Calculated properties

formula & space group & case & method & result & lab value \\
\hline
Fe-Pt-Ni compound FePt$_{2}$Ni & #123 & - & r²SCAN & density of states N(E) averaged over approximately E$_{F}$ ± 0.2 eV 0.556 states/eV per atom; electron spin polarization in an energy window around E$_{F}$ -50.84 %; largest local magnetic moment (spin contribution) 3.451 Bohr magnetons & - \\
Bi3 Sb1 Se3 Te3 & #8 & - & r²SCAN & cell parameter a 21.08 Å; b 4.257 Å; unit cell dimension c 7.368 Å; crystal density 6.937 g cm⁻³; ⟨d$_{NN}$⟩ 2.940 Å; lattice angle β of the conventional cell 97.76 deg & - \\
CoNiO2 & P2/m & -3% biaxial strain in the (010) plane & GGA-PBE & cell parameter a 2.941 Å; b 3.012 Å; unit cell dimension c 4.126 Å; crystal density 6.797 g cm⁻³; ⟨d$_{NN}$⟩ 2.063 Å; min. Co–1NN distance 2.063 Å & - \\
ordered Hf$_{0.75}$Zr$_{0.25}$O$_{2}$ & #38 & (010) in-plane biaxial strain of +1.5% & GGA-PBEsol & cell parameter a 3.615 Å; b 7.038 Å; unit cell dimension c 10.44 Å; crystal density 9.438 g cm⁻³; ⟨d$_{NN}$⟩ 2.054 Å; min. Hf–1NN distance 2.044 Å & - \\
Pd & Fm-3m & - & optB86b-vdW & atomic volume 14.9 Å³/atom & volume = 14.75 Å³/atom (diffraction) \\
O8 Si3 Zr1 & #143 & external pressure of 1.5 GPa & LAK & average electron effective mass 0.62 m0 & - \\
NaGaSe2 & I4/mcm & constrained to the NaGaTe2 lattice & r²SCAN & calculated E$_{gap}$ 1.83 eV & - \\
Hf1 S3 Se3 Sn2 & #8 & - & r2SCAN+rVV10 & average distance from the Hf site to its 6 nearest neighbors 2.622 Å & - \\
HfZr2VS8 & P3m1 & - & LDA & net magnetic moment μ 0.08 Bohr magnetons per atom & - \\
Sn5S4Se & I4/mmm & on the lattice of Pb5S4Se & GGA-PBE & calculated E$_{gap}$ 0.00 eV & SnS0.8Se0.2 (alloy, orthorhombic, Pnma): smallest direct gap = 1.2 eV (film, UV-Vis transmission) \\
ZrHfO4 & P-4m2 & +2% biaxial strain in the (001) plane, other dimensions held & GW (G0W0 from PBEsol) & calculated smallest direct gap 5.702 eV & - \\
CoCuSn2 & P-3m1 & -1.5% biaxial strain in the (11-20) plane, other dimensions held & GGA-PBEsol & density of states N(E) averaged over approximately E$_{F}$ ± 0.2 eV 0.605 states/eV per atom; ⟨v$_{F}$⟩ 5.644 10⁵ m/s; strain energy 7.134 meV atom⁻¹; mean in-plane normal stress in the tension-positive convention -4.205 GPa & - \\